First-principles data

r²SCAN predicts that the La₂TlSbO₆ (011) surface [P2₁/c] has an ionization potential (semilocal DFT) of 4.81 eV and an electron affinity χ from a semilocal functional of 1.45 eV.
r²SCAN predicts that PtLuAs [P6̄m2] has a density of 12.69 g/cm³, a cohesive energy of 5.53 eV per atom and a DOS at EF of 0.339 per eV per atom.
r²SCAN gives GaIrRu₃Ge₃ [R3] a density of 11.35 g/cm³, an energy above the convex hull of competing phases of 49 meV atom⁻¹ and a cohesive energy of 5.34 eV per atom.
GGA-PBEsol predicts that the BeCo₃U₂ (112̄2) surface [P6₃/mmc] (treated as non-magnetic) has a vacuum work function of 3.91 eV.
r²SCAN gives the Sc₃Ag₄LaS₈ (011̄1) surface [P3m1] a surface energy per unit area of 0.45 J/m^2.
r²SCAN gives ThRu [Cmcm] a formation energy per atom of -0.54 eV per atom. Experiment gives ThRu (Cmcm) a formation enthalpy of -121.8 kJ/mol (orthorhombic, 298 K).
r²SCAN+rVV10 predicts that InCaN [P6₃mc] has a density of 5.07 g/cm³, an energy above the convex hull of competing phases of 145 meV atom⁻¹ and a cohesive energy of 3.87 eV per atom.
r²SCAN predicts that MnLaSi [P4/nmm] has a density of 5.54 g/cm³, an energy above the convex hull of competing phases of -43 meV atom⁻¹ and a cohesive energy of 4.55 eV per atom.
HSEsol gives NbLi₃Se₄ [Pna2₁] an average volume per atom of 24.1 A^3/atom.
r²SCAN gives Al₇Gd₇CaSiO₂₄ [P1] a computed energy gap of 4.69 eV.
r²SCAN predicts that K2NaNbF6 [I4/m] (remark: the magnetic order is undecided) has a maximum local moment m_max of 0.99 μ_B, a μ_0M_s of 0.15 T and an energy gain of the FM state over the most stable alternative spin configuration of 1 meV per magnetic atom.
RPBE predicts that the Zn₃Cu₂Ni₂Ge (110) surface [P4/mmm] (remark: relaxed again to a volume 10% larger than its try's) has a CO adsorption energy (RPBE) of -0.91 eV.
HSE predicts that (CH₄)₈(CS₂) [C2] has a computed direct gap Eg^dir of 4.89 eV.
r²SCAN gives Co₂NiS₄ [Fd3̄m] an average volume per atom of 14.4 A^3/atom.
HSE gives KSbTe [P2₁/m] a computed energy gap of 0.27 eV.
r²SCAN+rVV10 gives VLi₂KTe₄ [I4̄2m] a formation energy per atom of -0.73 eV per atom.
GGA-PBEsol predicts that LuTi2N2 [Immm] has a formation energy per atom of -1.62 eV per atom.
HSE predicts that WMg₂Ca₃Si₂O₁₂ [I4₁/acd] has a computed energy gap of 4.24 eV.
r²SCAN predicts that Ru₂Fe₂ZrHfSi₂ [P4̄m2] has a bulk modulus of 229 GPa.
DFT-LDA predicts that Ti₄C₃N [R3̄m] has a formation energy per atom of -1.26 eV per atom.
HSE gives HfCa₂GeO₆ [P2₁/c] an average volume per atom of 11.5 A^3/atom.
r²SCAN predicts that SnMgLa [Pnma] has a bulk modulus of 54 GPa.
r²SCAN predicts that AuLa₂Rb₃S₄ [P2/m] has a density of 4.39 g/cm³, an energy above the convex hull of competing phases of 28 meV atom⁻¹ and a cohesive energy of 4.31 eV per atom.
r²SCAN gives CoMo₂As₃ [Pnma] a density of 8.50 g/cm³, an energy above the convex hull of competing phases of 64 meV atom⁻¹, a cohesive energy of 4.32 eV per atom and a DOS at EF of 0.45 per eV per atom.
r²SCAN predicts that Li2Au [Fm-3m] has a formation energy per atom of -0.30 eV per atom.
r²SCAN predicts that Mg₂YGd₂Si₃O₁₁N [I4̄] (remark: the magnetic order is undecided) has a total magnetic moment per atom of 0.00 Bohr magnetons per atom.
DD-RSH-CAM with spin-orbit coupling gives BeZnGe2As4 [I-4] a computed excess of the smallest direct bandgap over the fundamental bandgap at the DD-RSH-CAM level of 0.31 eV.
HSE gives In4Se3 [Pnnm] a computed direct gap Eg^dir of 0.62 eV. Measurements on In4Se3 (Pnnm) find a band gap of 0.65 eV.
r²SCAN+rVV10 predicts that Sb₂SeS₂ [C2/m] has a formation energy per atom of -0.28 eV per atom.
HSE06 (on a learned potential's structures, which DFT didn't relax again where its forces were small, with any size correction from that potential's own relaxations, and in HSE06's lattice) gives ZnCd₅O₆ [C2/m] (remark: here with no correction for the supercell's size) a HSE06 hybrid-functional diffusion barrier of oxygen vacancies along the easiest route of 1.14 eV.
r²SCAN predicts that Zn₂₃N₁₆ [P1] has a total magnetic moment per atom of 0.00 Bohr magnetons per atom.
r²SCAN gives Li5Pd3H5 [P4/mmm] a surface energy weighted by Wulff facet area fractions of 0.48 J/m^2, a surface area fraction of the dominant form on the equilibrium crystal shape of 48 %, a flatness of the equilibrium crystal shape of 1.81, a particle elongation (Gibbs–Wulff construction) of 1, an ECS sphericity of 0.79 and a nanoparticle formation energy (size 5 nm) of -0.395 eV per atom.